Simulation summary

| Formula | Space group | expt. | Functional | Remark | Highest optical phonon frequency at Γ [cm-1] |
|---|---|---|---|---|---|
| Pd2CaAs2 | I4/mmm, #139 | - | DFT-PBE | without LO-TO splitting | 230 |
| monoclinic KO3Cl | P2_1/m, #11 | highest zone-centre phonon 982 cm⁻¹ (Raman) | r2SCAN+D4 | without LO-TO splitting | 992 |